Simulation summary

Within PET-OMAD-S (machine-learned potential), B2NP [P3m1] is found to have a bulk modulus B_0 of 216 GPa.

CdZnS2 [P-4m2] was studied in LDA, where its conduction-band effective mass equals 0.12 m0.

Zr2RuN [P63/mmc] was studied in AM05, where its formation energy equals -1.0 eV per atom.

cubic BAs [F-43m] was studied in LDA, where its Poisson's ratio ν_H in the Hill approximation equals 0.154, its Vickers hardness H_V from an empirical formula equals 20.01 GPa, its isotropic aggregate V_P equals 7.805 km/s, its transverse sound velocity v_t of the polycrystalline aggregate equals 4.991 km/s and its θ_D from the mean sound velocity equals 687.8 K. In the lab, BAs (F-43m) shows a Poisson's ratio of 0.22 (cubic), a Knoop hardness of 19 GPa and a Debye temperature of 800 K (zincblende).